orthorhombic CoMnB (space group Pnma, orthorhombic) was studied in r2SCAN, where its formation energy equals -0.32 eV per atom. Within r²SCAN+rVV10, tetragonal Bi5Sn3Tb (space group P4/nmm, tetragonal) is found to have a volume of 31.9 Å³ per atom. SrCo2GeO6 (space group R-3) was studied in r²SCAN+U, where its volume equals 12.2 Å³ per atom. Within r2SCAN, Li2Cu2O3 (space group I4/mmm) is found to have a formation energy of -1.21 eV per atom. Within r²SCAN+rVV10, tetragonal lanthanum ditelluride (space group P4/nmm, tetragonal) (NM calculation) is found to have a formation energy of -1.64 eV per atom. Within r²SCAN+rVV10, monoclinic SnSiF (space group P2, monoclinic) is found to have a formation energy of -1.27 eV per atom. Within r2SCAN, orthorhombic Mn2NiLaN3 (space group Cmcm, orthorhombic) is found to have a largest atomic moment of 3.08 μB, a magnetisation of 0.00 T, a size of the spin polarisation at Fermi level of 0.00 % and a lead of parallel spins over the best other order of -132 meV per magnetic atom. BaHfWO6 (space group P-1) was studied in r2SCAN, where its density equals 7.39 g/cm³, its energy above competing phases equals 63 meV/atom and its cohesive energy equals 6.83 eV/atom. Within r²SCAN+rVV10, Cu2Hg2SnSe5 (space group C2221) is found to have a volume of 25.2 Å³ per atom. Within r²SCAN+rVV10, rhombohedral Co2CuSe3 (space group R3m, rhombohedral) is found to have a magnetic moment of 0.00 μB per atom. Within r²SCAN+rVV10, triclinic Ga3ZnON3 (space group P1, triclinic) is found to have a theoretical band gap of 1.67 eV. Within HSE06, monoclinic Fe8Zn3CaO16 (space group C2, monoclinic) is found to have a volume of 11.0 Å³ per atom. orthorhombic ZrMgYN3 (space group Cmcm, orthorhombic) was studied in HSE06, where its theoretical least direct gap equals 1.75 eV and its theoretical band gap with spin-orbit coupling equals 1.75 eV. Li2Mn(SO4)2 (space group P21/c) was studied in HSE06, where its largest atomic moment equals 4.26 μB, its magnetisation equals 0.00 T and its lead of parallel spins over the best other order equals -3 meV per magnetic atom. As measured, it has an ordered moment of 4.59 μB (for Mn, 1.85 K, neutron powder diffraction). Within r²SCAN+U+rVV10, triclinic CoBiYO6 (space group P-1, triclinic) is found to have a magnetic moment of 0.00 μB per atom. orthorhombic AlCdSbSe (space group Pca2_1, orthorhombic) (light: sun, lifetime: 1, gap: G0W0, bands: semilocal) was studied in a photovoltaic cell's simulation (drift-diffusion, with G0W0's gap and AMSET on r²SCAN's bands), where its cell efficiency in sunlight equals 17.0 %, its open-circuit voltage in sunlight equals 1.20 V, its short-circuit current per watt in sunlight equals 170 mA/W and its fill factor in sunlight equals 84 %.